{"compound": "Al2C3Ti2", "space_group": "C2/m", "system": "lattice parameters set to Hf2Al2C3 values", "method": "DFT (LDA)", "DOS near EF (about ±0.2 eV) [states/eV per atom]": 0.532}
{"compound": "Br3CsPb", "space_group": "I4/mcm", "measured": "Br3CsPb (Pnma): volume 39.83 Å³/atom (diffraction)", "method": "DFT-PBEsol", "atomic volume [Å³ per atom]": 39.2}
{"compound": "Te8TiV3", "space_group": "R-3m", "system": "120° spin configuration", "method": "rVV10", "net magnetization [μ_B/atom]": 0.00}
{"compound": "InGaPSb", "space_group": "Pmmm", "method": "mBEEF", "theoretical energy gap [eV]": 0.00}